According to PET-MAD-S 1.6 (machine-learned potential), Sc4YInN6 [C2/m] has a min. optical phonon freq. at Γ (imag. as negative) of 132.8 cm⁻¹. According to HSE06@PBE, LiAgP2S6 [C2] (-1.5% biaxial strain in the (010) plane, other dimensions held) has a calculated bandgap energy of 2.3 eV. According to HSE03, BaZnOSe [No. 6] ((001) plane strained biaxially by -3%) has a calculated bandgap energy of 1.5 eV. At the PET-OMat-S (machine-learned potential) level, fluorite-type PtSn2 ((001) plane strained biaxially by -2.4%) shows a min. optical phonon freq. at Γ (imag. as negative) of 120.2 cm⁻¹. At the DFT-LDA level, gamma-germanium(IV) nitride shows a mean atomic volume of 10 Å³ per atom. According to PBE+U, ferrous orthotitanate (Fe2TiO4) [No. 141] has a mean atomic volume of 11 Å³ per atom. In experiments on Fe2TiO4 (Fd-3m), the volume is 11.14 Å³/atom (diffraction). At the GGA-PBEsol level, Ca2ZrTiO6 [No. 99] (remark: doubtful) shows an average electron effective mass of 0.71 m0. According to DFT-LDA, HgMg2S2Se [No. 156] (remark: doubtful) has a min. optical phonon freq. at Γ (imag. as negative) of 29.10 cm⁻¹. According to RPBE, HfMoN2 [No. 123] (lattice parameters set to TiMoN2 values) has a density of states within about 0.2 eV of the Fermi energy of 0.562 states/eV per atom and a mean Fermi speed of 5.443 10⁵ m/s. According to DFT-LDA, a sheet of ZrTe2I2 has an ionisation energy of 5.6 eV. At the PBE+D3(BJ) level, InB6N7 [Fmm2] shows an average electron effective mass of 0.53 m0. According to GGA-PBE, L12 Pt3Mn [No. 221] has a c12 of 173.1 GPa, a c44 of 115.1 GPa, a highest spin magnetic moment among all atomic sites of 3.807 Bohr magnetons, a direction-averaged Drude plasma frequency of 5.949 eV, an orientationally averaged ρλ figure of merit of 7.721 10⁻¹⁶ Ω m² and a Poisson's ratio (Hill) of 0.314. In experiments on it, the ordered moment is 3.64 μB (Cu3Au type, for Mn). At the HSE06@PBE level, HfZr2GeO8 [I-4] shows a calculated minimum direct band gap of 6.357 eV. At the HSE06 hybrid DFT level, 3R-CuRhO2 (uniaxially strained by +1.6% along [1-100]) shows a calculated minimum direct band gap of 3.029 eV. According to TASK, zirconium titanate (ZrTiO4) [No. 119] has a calculated minimum direct band gap of 3.352 eV. When ZrTiO4 (alloy, Pbcn) is measured, the band gap is 3.65 eV (diffuse reflectance at room temperature). At the WC level, B4N3As [P-6m2] shows a harmonic mean of the directional hole effective masses of 0.069 m0.